First-principles data

| Crystal | Symmetry | Theory | Remark | Polycrystalline shear modulus G [GPa] | Young's modulus (isotropic average) [GPa] | ν (polycrystalline) | Elastic tensor component C11 [GPa] | Elastic tensor component C12 [GPa] | Elastic tensor component C13 [GPa] | experiment |
|---|---|---|---|---|---|---|---|---|---|---|
| hcp osmium | - | HSEsol | - | 317 | 780 | 0.228 | 873 | 261 | 261 | shear modulus 275.2 GPa (single crystal, Hill average of measured single-crystal constants), Young's modulus 675.2 GPa (single crystal, Hill average of measured single-crystal constants), Poisson's ratio 0.25 (hcp, 298 K, annealed), C11 749.5 GPa (single crystal, 300 K), C12 229.9 GPa (single crystal, 300 K), C13 217.8 GPa (single crystal, 300 K) |
| elemental erbium | P63/mmc, hexagonal | B3LYP | perhaps far from converged in the k-mesh | 27.9 | 68.7 | 0.231 | 86.9 | 28.9 | 20.7 | shear modulus 29.6 GPa (hcp), Young's modulus 69.9 GPa (hcp, 298 K), Poisson's ratio 0.237 (298 K), C11 86.34 GPa (hexagonal, single crystal, 298 K), C12 29.4 GPa (hexagonal, single crystal, 298 K), C13 22.7 GPa (hcp, single crystal, 298 K, adiabatic) |
| orthorhombic osmium diboride | - | r2SCAN+D3 | - | 186 | 470 | 0.264 | 582 | 184 | 130 | Young's modulus 410 GPa (polycrystal, nanoindentation) |
| manganese tetraboride | P21/c, monoclinic | DFT (PBEsol) | - | 249 | 581 | 0.166 | 550 | 94.9 | 113 | - |
| barium sulphate | Pnma, orthorhombic | DFT (PBE) | - | 10.4 | 29.3 | 0.402 | 82.1 | 40.6 | 33.8 | shear modulus 23.8 GPa (barite, isotropic polycrystalline average), Young's modulus 57.8 GPa (barite, polycrystal, natural massive barite), Poisson's ratio 0.32 (barite) |
| zinc tungsten oxide | P2/c, monoclinic | vdW-DF-cx | - | 55.6 | 149 | 0.340 | 228 | 112 | 120 | - |
| γ-Ni31Si12 | - | RPBE | - | 63.8 | 172 | 0.345 | 280 | 150 | 132 | Ni31Si12 (P321): Young's modulus 177 GPa (average for polycrystalline thin film) |
| indium monophosphide | - | rev-vdW-DF2 | - | 30.5 | 78.6 | 0.288 | 88.1 | 48.6 | 48.6 | shear modulus 36.5 GPa (zincblende, isotropic polycrystal average), Young's modulus 89 GPa, Poisson's ratio 0.36, C11 101.1 GPa, C12 56.1 GPa (zincblende, 300 K) |
| β-silver monoiodide | - | AM05 | - | 7.28 | 20.2 | 0.387 | 40.1 | 26.1 | 22.6 | shear modulus 4.4 GPa (β), Young's modulus 12 GPa (β), Poisson's ratio 0.413 (wurtzite, 298 K, Hill average of measured single-crystal constants, ultrasonic pulse), C11 29.3 GPa (β, single crystal, 298 K, constant electric field), C12 21.3 GPa (wurtzite, 298 K), C13 19.6 GPa (wurtzite, 298 K) |
| β-dipotassium sulfate | - | LAK | - | 22.6 | 57.5 | 0.271 | 76.8 | 27.4 | 26.1 | shear modulus 17.4 GPa, Young's modulus 44.1 GPa, Poisson's ratio 0.27 |
| L12 NbRh3 | - | BLYP | - | 123 | 312 | 0.263 | 346 | 156 | 156 | - |
| zinc-blende HgSe | F-43m | DFT (PBE) | - | 13.9 | 37.6 | 0.353 | 52.3 | 37.6 | 37.6 | shear modulus 14.8 GPa (isotropic average of measured elastic constants), Poisson's ratio 0.361 (isotropic average of measured elastic constants), C11 61 GPa (300 K), C12 44 GPa (300 K) |
| monoclinic Cu6Sn5 | - | HSE06+D3 | - | 55.0 | 140 | 0.275 | 185 | 66.0 | 60.5 | shear modulus 32.68 GPa (293 K, from Young's modulus and Poisson's ratio measured in compression), Young's modulus 85.56 GPa (293 K, static compression test), Poisson's ratio 0.31 (ultrasonic pulse-echo) |
| AlB2-type HfB2 | P6/mmm | LAK | - | 258 | 583 | 0.128 | 631 | 62.8 | 124 | shear modulus 223 GPa (ceramic), Young's modulus 500 GPa (polycrystal), Poisson's ratio 0.118 |
| CaCu5-type lanthanum pentanickel | - | revPBE | - | 55.9 | 146 | 0.307 | 189 | 98.8 | 79.7 | shear modulus 55.5 GPa (single crystal), Young's modulus 162.8 GPa (0 K, resonant ultrasound), Poisson's ratio 0.31 (ultrasound), C11 190 GPa (hexagonal), C12 96.9 GPa (hexagonal), C13 84.8 GPa (hexagonal) |
| perovskite potassium trifluoronickelate | Pm-3m, cubic | PBE+U | - | 38.3 | 97.4 | 0.271 | 132 | 40.3 | 40.3 | shear modulus 45.6 GPa (VRH average of elastic constants of Rousseau et al.), Poisson's ratio 0.273 (cubic perovskite, 298 K, Hill average of measured single-crystal elastic constants, ultrasonic pulse) |
| C14 TiCr2 | - | revTPSS | - | 78.6 | 210 | 0.338 | 344 | 152 | 159 | - |
| zirconium silicon sulfide | P4/nmm, tetragonal | BLYP | - | 71.7 | 175 | 0.222 | 227 | 53.4 | 70.8 | - |
| alpha-titanium | - | OFR2 | - | 56.0 | 146 | 0.300 | 198 | 87.2 | 78.4 | shear modulus 44 GPa (alpha, hcp, commercially pure), Young's modulus 110 GPa (annealed), Poisson's ratio 0.345 (polycrystal), C11 162 GPa (hcp, single crystal), C12 93 GPa (hexagonal, single crystal), C13 69 GPa (α, hexagonal close-packed, single crystal, 298 K, adiabatic) |
| fluorite-type plumbous fluoride | - | r2SCAN+D3 | - | 24.8 | 67.3 | 0.358 | 115 | 61.2 | 61.2 | shear modulus 22.97 GPa (fluorite, 300 K, Hill average of single-crystal elastic constants, ultrasonic pulse), Young's modulus 60.6 GPa (β), Poisson's ratio 0.333 (fluorite, 300 K, Hill average of single-crystal elastic constants, ultrasonic pulse), C11 88.8 GPa (fluorite, single crystal), C12 47.2 GPa (cubic, single crystal, 300 K) |
| scheelite-type lithium gadolinium tetrafluoride | - | r2SCAN+D4 | - | 31.7 | 84.6 | 0.335 | 118 | 58.1 | 66.0 | - |
| AlB2-type scandium diboride | - | r2SCAN+rVV10 | - | 206 | 460 | 0.114 | 518 | 46.8 | 66.0 | Young's modulus 480 GPa (experiment quoted from Levchenko et al.) |
| wurtzite zinc monosulfide | P63mc, hexagonal | r2SCAN meta-GGA | - | 34.8 | 90.9 | 0.306 | 127 | 58.7 | 45.5 | shear modulus 33.3 GPa (single crystal), Young's modulus 87.3 GPa (single crystal), Poisson's ratio 0.31 (single crystal), C11 131.2 GPa, C12 60 GPa (single crystal, ultrasonic), C13 50.9 GPa |
| inyoite (CaB3O3(OH)5·4H2O) | - | vdW-DF-cx | it relaxed far from the starting structure | 18.3 | 46.2 | 0.265 | 64.8 | 19.1 | 19.0 | - |